Calculated properties

## hexagonal Pt2Si3 (space group P63/mmc), substitutional Pd on the Pt site, 1 in every 12 substituted
PW91 results
remark: doubtful: it includes the strain energy of another functional's geometry
substitution energy: 0.6 eV

## monoclinic GeSiTiZr (space group P21/m)
PET-MAD-S 1.6 (machine-learned potential) results
bulk modulus: 126 GPa

## tetragonal O2Te (space group P43212), neutral vacancy on the Te sublattice, 24-atom supercell
B3LYP results
calculated widest gap near the Fermi level: 2.637 eV
calculated gap between filled and empty levels: 2.637 eV
observed: undoped O2Te (P43212): band gap 3.69 eV (powder, 295 K, diffuse reflectance)

## NaSbZn, thin (100)-oriented layer, t ≈ 9 Å, outermost Zn atoms replaced with Sn
PBEsol results
electron affinity: 3.5 eV

## triclinic AsGa3InP3 (space group P1), neutral In interstitial, pure-element reservoirs, 32-atom supercell
PET-MAD-S 1.6 (machine-learned potential) results
defect formation energy: 4.0 eV

## WTiO4 (space group P2/c), (001) surface, 4.9 Å film
PBE results
calculated smallest direct gap: 1.037 eV

## tetragonal GaMnNi2 (space group I4/mmm)
LDA results
calculated band gap: 0.0 eV
observed: GaMnNi2 (phase not stated): band gap 0 eV (metallic, no gap)

## PtTe2 (space group P-3m1), (11-20) surface, 4.1 Å film
PBE results
surface energy: 0.5 J/m2

## monoclinic Cd6SSe4Te (space group Cm)
Stillinger-Weber (force field) results
shear modulus (Hill average): 29.87 GPa
Young's modulus (Hill average): 75.30 GPa
highest zone-centre vibration of the computed cell: 351.9 cm⁻¹
energy of mixing from Cd3SSe2 and Cd3TeSe2 in the Cmc21 structure: 2.277 meV/atom
Poisson's ratio (Hill average): 0.260
longitudinal speed of sound in a polycrystal: 4.038 km/s

## B1 HLi(110) surface, 14.1 Å thick film
LAK results
ionization energy: 4.7 eV

## trigonal AlAsGaN(11-20) surface (space group P3m1), 8.8 Å thick film
PBEsol results
electron affinity: 4.2 eV

## orthorhombic ordered Ba0.5Sr0.5(010) surface (space group Cmmm), 10.1 Å thick film
PBEsol results
mean distance to the nearest neighbour: 4.075 Å
distance between the film's outermost nuclei: 6.742 Å
shortest distance between two atoms: 4.014 Å

## β-Cl2Mg, neutral vacancy on the Mg sublattice, 27-atom supercell
rev-vdW-DF2 results
mean outward shift of the defect site's first shell of neighbours: 0.065 Å
largest shift of a host atom: 0.066 Å

## monoclinic Se4SnZr (space group P2/m)
r2SCAN results
remark: doubtful: it includes the strain energy of another functional's geometry
energy of formation: -0.9 eV/atom

## TiVSi2 (space group Immm), (100) surface, 6.8 Å film
PBEsol results
density of states within about 0.2 eV of the Fermi level: 0.792 states/eV per atom

## cubic MnS(001) surface (space group Fm-3m), 12.4 Å thick film
LDA (VWN) results
remark: not the ground state
density of states within about 0.2 eV of the Fermi level: 0.666 states/eV per atom
spin polarisation near the Fermi level: -31.43 %
largest spin moment on one atom: 3.833 μB